At the GGA-PBEsol level, CrAgF5 [Immm] (antiferromagnetic order between adjacent (001) planes) (remark: doubtful: the average over energy may be far from the value at the Fermi level itself, and can even change the other way) shows an electronic DOS in a window of about ±0.4 eV centered on the Fermi energy of 0.609 states/eV per atom. At the HSE03 level, AlRe4W [F-43m] shows an electronic DOS in a window of about ±0.2 eV centered on the Fermi energy of 0.734 states/eV per atom, a Hill-averaged shear modulus G_H of 13.21 GPa, a Young's modulus E in the Hill approximation of 39.06 GPa, an elastic tensor component C11 of 368.7 GPa, an elastic tensor component C12 of 271.6 GPa and an elastic tensor component C44 of 3.18 GPa. At the GGA-PBEsol level, Pd12W2V [I4/m] shows an E_form of -0.16 eV per atom. At the CHGNet 0.3.0+D3(BJ) (machine-learned potential) level, selenium dioxide (SeO2) [Pmc2_1] (ε_biax = +2% in the (010) plane) (remark: doubtful: it relaxed to a cell whose proportions differ from the given one's by over 8%) shows a V/N of 13.9 A^3/atom. Experimentally, unstrained SeO2 (P42/mbc) has a volume of 14.58 Å³/atom (139 K, diffraction). At the GGA-PBEsol level, Si2GeC3 [Cm] (ε_biax = -0.8% in the (100) plane) shows a V/N of 10.8 A^3/atom. According to PBEsol+DMFT, Mn2NbTe4 [C2/m] has a largest persistent d-electron local moment in the paramagnet of 3.906 μ_B and a maximum short-time (τ = 0) d-shell moment of 4.002 μ_B. At the DFT-LDA level, Ag3Cr [I4/mmm] shows an electronic DOS in a window of about ±0.4 eV centered on the Fermi energy of 0.330 states/eV per atom and a largest local magnetic moment (spin contribution) of 3.561 μ_B. At the OFR2 level, Sn2CdS3 [Cmmm] (Cmmm order) shows an electronic DOS in a window of about ±0.4 eV centered on the Fermi energy of 0.134 states/eV per atom. According to GGA-PBEsol, W5Co [Cmmm] (-1.5% uniaxial strain along [100]) has an a-axis length of 4.285 Å, a b lattice parameter of 13.04 Å, a cell length c of 3.187 Å, a density of 18.24 g/cc, a mean nearest-neighbour distance of 2.662 Å and a shortest bond length from Co to its first coordination sphere of 2.668 Å. According to HSE, SnMgP2O8 [C2/m] (ε_biax = -1% in the (010) plane) has a calculated band-gap energy of 4.96 eV. At the r²SCAN level, NbIr [P4/mmm] (+2% uniaxial strain along [001], other dimensions held) (remark: doubtful: two programs disagree under PBEsol) shows a 589 nm refractive index of 4.582. According to WC, Sn4CuPd2 [R-3m] (ε_biax = +3% in the (11-20) plane) has a V/N of 21.2 A^3/atom.